Simulation summary

Crystal & Space group & System & experiment & Theory & Remark & Ionization energy [eV] \\
\hline
GaAlO3 & R3c & (11-20) surface, 4.9 Å film & - & DFT (LDA) & - & 7.11 \\
LaSO & Cmce, no. 64 & (110) slab, 10.7-Å-thick slab & - & DFT-PBEsol & - & 3.54 \\
Al₂CO & R3m, no. 160 & (112̄0) slab, 6.5-Å-thick slab & - & DFT-PBE & - & 4.96 \\
corundum-type In₂O₃ & R3̄c, no. 167 & (0001) slab, 4.8-Å-thick slab & In2O3 (Ia-3): ionisation energy 8.15 eV & HSE06@PBE & - & 6.78 \\
ZnO & - & slab cut parallel to the (110) plane, approximately 10 Å thick & - & DFT-PBE & - & 5.99 \\
ordered Mg₀.₅Zn₀.₅Te & P3m1, no. 156 & (112̄0) slab, 4.4-Å-thick slab & - & DFT-PBEsol & - & 5.84 \\
Zn₂MgO₃ & P3m1, no. 156 & (112̄0) slab, 8.2-Å-thick slab & - & r²SCAN+D3(BJ)-ATM & - & 5.77 \\
Ga4TeSe3 & Cm & sheet, 1 layer & - & PBE0@PBE & doubtful & 6.43 \\
2H-GaS & - & nanosheet, 4L & GaS (P63/mmc): ionisation energy 6.5 eV (ultraviolet photoemission in ultrahigh vacuum) & DFT-r2SCAN & - & 5.96 \\
Al₂CTe & R3m, no. 160 & (112̄0) slab, 7.2-Å-thick slab & - & DFT-r2SCAN & - & 4.80 \\
AlInO₃ & R3m, no. 160 & (112̄0) slab, 9.7-Å-thick slab & - & DFT-PBEsol & - & 5.76 \\
strontianite (SrCO3) & Pnma & (001) surface, 12.7 Å film & - & DFT-PBE & - & 4.47 \\
ordered Si₀.₅Ge₀.₅ & Iba2, no. 45 & (100) slab, film thickness: 10.2 Å, termination: H & - & DFT (LDA) & - & 4.27 \\
zinc-blende CdSe & F-43m & (110) surface, 10.9 Å film & CdSe (phase not stated): ionisation energy 6.62 eV (single crystal, (110) face, 1x1 surface) & DFT-PBE & - & 5.67 \\
Si2Se3S & - & sheet & - & DFT-PBEsol & - & 6.05 \\
ZnHg₂Te₃ & Imm2, no. 44 & (010) slab, 13.8-Å-thick slab & - & DFT-PBEsol & - & 5.02 \\
InCuSSe & Cc, no. 9 & (010) slab, 8.1-Å-thick slab & - & revPBE+D3(BJ) & - & 4.88 \\
BaCd2P2 & P-3m1 & (10-11) surface, 3.4 Å film & - & PBE0@PBE & - & 4.58 \\
ordered Sn₀.₅Si₀.₅O₂ & Pmn2₁, no. 31 & (100) slab, 7.4-Å-thick slab & - & PBE+D3(BJ) & - & 6.19 \\
perovskite CrYO₃ & - & (100) slab, 5.5-Å-thick slab & - & DFT-PBEsol & not the ground state & 3.80 \\
InYN₂ & P4/nmm, no. 129 & (100) slab, 8.6-Å-thick slab & - & rSCAN & - & 3.94 \\
Ge3Si & R3m & (11-20) surface, 10.0 Å film, hydrogen-capped & - & DFT-PBE & - & 4.45 \\
In3Al2GaS6 & - & sheet & - & DFT-HSE06 & doubtful & 7.30 \\
epsilon-GaSe & - & nanosheet, 3L & GaSe (P-6m2): ionisation energy 5.4 eV (ultraviolet photoemission in ultrahigh vacuum) & PBE+D3(BJ) & - & 5.28 \\